In3GaSe6 (R3), on the lattice of In3GaS6 by PBEsol → lowest Γ-point phonon frequency excluding acoustic modes (imaginary reported as negative) 37.37 cm^-1
TaIrSi (F-43m) by rev-vdW-DF2 → lowest Γ-point phonon frequency excluding acoustic modes (imaginary reported as negative) 198.1 cm^-1
HgZnSn2Sb4 (I-4), shear strain of +3% between the [110] and [001] directions by PET-OMat-S (machine-learned potential) → lowest Γ-point phonon frequency excluding acoustic modes (imaginary reported as negative) 30.80 cm^-1
Mg2AuZn3 (R-3m) by r²SCAN → lowest Γ-point phonon frequency excluding acoustic modes (imaginary reported as negative) 51.74 cm^-1
Y3Ru2Au (P4/mmm) by HSE06 → lowest Γ-point phonon frequency excluding acoustic modes (imaginary reported as negative) 64.54 cm^-1
HfMoSe2Te2 (P-6m2), same cell size and shape as TiMoSe2Te2 by r2SCAN+rVV10 → lowest Γ-point phonon frequency excluding acoustic modes (imaginary reported as negative) 22.63 cm^-1
aluminum arsenide (P42/mnm) by PBEsol → lowest Γ-point phonon frequency excluding acoustic modes (imaginary reported as negative) 25.61 cm^-1, κl,avg (300 K) 22.84 W m-1 K-1, κ_lat ⊥ c at 300 K 19.46 W m-1 K-1, κph ∥ c at 300 K 29.61 W m-1 K-1, mean phonon thermal conductivity κph at 300 K, excluding phonon-isotope scattering 22.84 W m-1 K-1; vs experimental value: AlAs (F-43m): thermal conductivity 0.91 W/(cm K), thermal conductivity 91 W/(m K) (300 K, handbook value)
Y2In2Se5S (Cm) by PET-OMat-S+D3(BJ) (machine-learned potential) → lowest Γ-point phonon frequency excluding acoustic modes (imaginary reported as negative) 28.54 cm^-1